CaPd2Ge2 (I4/mmm): calculated and measured properties

### Lattice constant c
| source | value | notes |
|---|---|---|
| expt. | 9.967 Å | ThCr2Si2-type tetragonal, 300 K, powder XRD |
| DFT (PBEsol) | 10.07 Å | calculated |
| DFT (PBE) | 10.19 Å | calculated |
| r2SCAN meta-GGA | 10.17 Å | calculated |